Calculated properties

tetragonal Ti2VIn (P4/mmm, no. 123)
functional: PBEsol+DMFT at 600 K with a fixed double counting, paramagnetic
DMFT gap in the paramagnetic phase: 0.0 eV
DMFT mass enhancement 1/Z: 1.37
electronic specific heat coefficient γ per formula unit from dynamical mean-field theory: 14.7 mJ/(mol K²)
maximum DMFT instantaneous local moment √⟨m_z²⟩: 1.97 Bohr magnetons
maximum single-axis long-lived local moment of the paramagnetic phase from DMFT: 0.61 Bohr magnetons

FeAl (P4/mmm)
functional: PBEsol+DMFT at 600 K with a fixed double counting, paramagnetic
DMFT gap in the paramagnetic phase: 0.0 eV
DMFT mass enhancement 1/Z: 2.23
electronic specific heat coefficient γ per formula unit from dynamical mean-field theory: 16.0 mJ/(mol K²)
maximum DMFT instantaneous local moment √⟨m_z²⟩: 1.88 Bohr magnetons
long-time μ_loc (DMFT): 0.92 Bohr magnetons
measured: FeAl (Pm-3m): band gap 0 eV (metallic, no gap)